Computed values

Calculations on orthorhombic B2 Mg3 O8 Ti1 [#26] with r2SCAN meta-GGA yield a dE_g/dP of -3.3 meV/GPa, a theoretical hydrostatic deformation potential of the gap (dE_g/dlnV) of 0.48 eV, a theoretical direct-gap volume deformation potential aV of 0.61 eV and a bulk modulus B of 147 GPa. With r2SCAN meta-GGA, we obtain for rhombohedral KAsF6 (potassium hexafluoroarsenate) [#148] a dE_g/dP of 87.1 meV/GPa, a theoretical hydrostatic deformation potential of the gap (dE_g/dlnV) of -1.82 eV, a theoretical direct-gap volume deformation potential aV of -1.82 eV and a bulk modulus B of 20.9 GPa. With r²SCAN+U, we obtain for tetragonal Cu1 F6 Mo1 [#139] a dE_g/dP of 32.9 meV/GPa, a theoretical hydrostatic deformation potential of the gap (dE_g/dlnV) of -2.74 eV, a theoretical direct-gap volume deformation potential aV of 1.95 eV, a log-log slope of magnetic moment versus volume of 0.02 and a bulk modulus B of 83.2 GPa. With r²SCAN+U, we obtain for triclinic O24 Sc7 V9 [#1] a dE_g/dP of -8.1 meV/GPa, a theoretical hydrostatic deformation potential of the gap (dE_g/dlnV) of 1.58 eV, a theoretical direct-gap volume deformation potential aV of 1.57 eV, a log-log slope of magnetic moment versus volume of 0.14 and a bulk modulus B of 196 GPa. With r²SCAN+rVV10, we obtain for monoclinic Cd4 Ge1 Se6 [#9] a dE_g/dP of 4.5 meV/GPa, a theoretical hydrostatic deformation potential of the gap (dE_g/dlnV) of -0.17 eV, a theoretical direct-gap volume deformation potential aV of -0.17 eV and a bulk modulus B of 37.8 GPa. Calculations on tetragonal Cu2 Ni1 O4 [#88] with r²SCAN+U yield a dE_g/dP of -7.4 meV/GPa, a theoretical hydrostatic deformation potential of the gap (dE_g/dlnV) of 1.09 eV, a theoretical direct-gap volume deformation potential aV of -0.75 eV, a log-log slope of magnetic moment versus volume of 0.01 and a bulk modulus B of 148 GPa. Calculations on monoclinic F5 Pd1 [#15] with r²SCAN+rVV10 yield a dE_g/dP of -35.7 meV/GPa, a theoretical hydrostatic deformation potential of the gap (dE_g/dlnV) of 0.87 eV, a theoretical direct-gap volume deformation potential aV of 0.78 eV, a log-log slope of magnetic moment versus volume of 0.06 and a bulk modulus B of 24.3 GPa. Calculations on Ruddlesden–Popper La2Ag2Ti3O10 with r2SCAN meta-GGA yield a dE_g/dP of -67.7 meV/GPa, a theoretical hydrostatic deformation potential of the gap (dE_g/dlnV) of 9.12 eV, a theoretical direct-gap volume deformation potential aV of 4.00 eV and a bulk modulus B of 135 GPa. With r2SCAN meta-GGA, we obtain for LaAl3O6 [C2/c] a dE_g/dP of 27.5 meV/GPa, a theoretical hydrostatic deformation potential of the gap (dE_g/dlnV) of -2.72 eV, a theoretical direct-gap volume deformation potential aV of -4.09 eV and a bulk modulus B of 98.8 GPa. With r²SCAN+rVV10, we obtain for Hg4BeSe5 [I-4] a dE_g/dP of 35.8 meV/GPa, a theoretical hydrostatic deformation potential of the gap (dE_g/dlnV) of -2.07 eV, a theoretical direct-gap volume deformation potential aV of -2.07 eV and a bulk modulus B of 57.7 GPa. Calculations on cubic As1 Au1 F6 [#206] with r2SCAN meta-GGA yield a dE_g/dP of -43.0 meV/GPa, a theoretical hydrostatic deformation potential of the gap (dE_g/dlnV) of 1.75 eV, a theoretical direct-gap volume deformation potential aV of 1.75 eV and a bulk modulus B of 40.8 GPa. With r²SCAN+U, we obtain for rhombohedral Au1 Cr1 F6 [#148] a dE_g/dP of 5.8 meV/GPa, a theoretical hydrostatic deformation potential of the gap (dE_g/dlnV) of -0.27 eV, a theoretical direct-gap volume deformation potential aV of -0.12 eV, a log-log slope of magnetic moment versus volume of -0.01 and a bulk modulus B of 46.0 GPa. With r²SCAN+U, we obtain for gamma-manganese oxyhydroxide a dE_g/dP of -27.4 meV/GPa, a theoretical hydrostatic deformation potential of the gap (dE_g/dlnV) of 2.84 eV, a theoretical direct-gap volume deformation potential aV of 3.00 eV, a log-log slope of magnetic moment versus volume of 0.17 and a bulk modulus B of 104 GPa. Experimentally, it has a bulk modulus of 86 GPa (powder, synchrotron X-ray diffraction in a diamond anvil cell to 12.7 GPa). With r²SCAN+U, we obtain for MgMn4Ta4Nb4O24 [P1] a dE_g/dP of -12.2 meV/GPa, a theoretical hydrostatic deformation potential of the gap (dE_g/dlnV) of 1.69 eV, a theoretical direct-gap volume deformation potential aV of 1.45 eV, a log-log slope of magnetic moment versus volume of 0.06 and a bulk modulus B of 138 GPa. With r2SCAN meta-GGA, we obtain for Nowotny–Juza lithium zinc nitride a dE_g/dP of 35.9 meV/GPa, a theoretical hydrostatic deformation potential of the gap (dE_g/dlnV) of -4.61 eV, a theoretical direct-gap volume deformation potential aV of -4.61 eV and a bulk modulus B of 129 GPa. With r²SCAN+rVV10, we obtain for tetragonal Ag1 Br4 In1 [#112] a dE_g/dP of -139 meV/GPa, a theoretical hydrostatic deformation potential of the gap (dE_g/dlnV) of 1.71 eV, a theoretical direct-gap volume deformation potential aV of 1.71 eV and a bulk modulus B of 12.3 GPa. Calculations on tetragonal Li1 O2 Rb1 Zn1 [#119] with r2SCAN meta-GGA yield a dE_g/dP of 79.3 meV/GPa, a theoretical hydrostatic deformation potential of the gap (dE_g/dlnV) of -4.38 eV, a theoretical direct-gap volume deformation potential aV of -3.41 eV and a bulk modulus B of 55.3 GPa. Calculations on orthorhombic K2 P2 Pd1 [#63] with r²SCAN+rVV10 yield a dE_g/dP of -85.1 meV/GPa, a theoretical hydrostatic deformation potential of the gap (dE_g/dlnV) of 2.35 eV, a theoretical direct-gap volume deformation potential aV of 1.57 eV and a bulk modulus B of 27.7 GPa. Calculations on tetragonal CuAlSe2 (copper aluminum diselenide) [#84] with r²SCAN+rVV10 yield a dE_g/dP of -195 meV/GPa, a theoretical hydrostatic deformation potential of the gap (dE_g/dlnV) of 3.40 eV, a theoretical direct-gap volume deformation potential aV of 1.73 eV and a bulk modulus B of 17.4 GPa. In the lab, CuAlSe2 (chalcopyrite, I-42d) shows a bulk modulus of 84 GPa. With r²SCAN+rVV10, we obtain for AgCuAl2Te4 [I-42m] a dE_g/dP of 67.2 meV/GPa, a theoretical hydrostatic deformation potential of the gap (dE_g/dlnV) of -3.71 eV, a theoretical direct-gap volume deformation potential aV of -3.71 eV and a bulk modulus B of 55.2 GPa. With r2SCAN meta-GGA, we obtain for monoclinic Cu1 La1 O6 Sb1 Sr1 [#7] a dE_g/dP of -40.9 meV/GPa, a theoretical hydrostatic deformation potential of the gap (dE_g/dlnV) of 4.77 eV, a theoretical direct-gap volume deformation potential aV of 4.13 eV, a log-log slope of magnetic moment versus volume of 0.22 and a bulk modulus B of 117 GPa. With r2SCAN meta-GGA, we obtain for tetragonal palladium(II) fluoride a dE_g/dP of 0.5 meV/GPa, a theoretical hydrostatic deformation potential of the gap (dE_g/dlnV) of -0.05 eV, a theoretical direct-gap volume deformation potential aV of -0.06 eV, a log-log slope of magnetic moment versus volume of 0.19 and a bulk modulus B of 104 GPa. With r2SCAN meta-GGA, we obtain for orthorhombic BaB2O4 (BBO) [#60] a dE_g/dP of 96.4 meV/GPa, a theoretical hydrostatic deformation potential of the gap (dE_g/dlnV) of -5.02 eV, a theoretical direct-gap volume deformation potential aV of -3.81 eV and a bulk modulus B of 52.1 GPa. Experiment gives BaB2O4 (phase not stated) a bulk modulus of 60.6 GPa. Calculations on BiTiSbO6 [P312] with r2SCAN meta-GGA yield a dE_g/dP of -19.7 meV/GPa, a theoretical hydrostatic deformation potential of the gap (dE_g/dlnV) of 2.82 eV, a theoretical direct-gap volume deformation potential aV of 2.82 eV and a bulk modulus B of 143 GPa.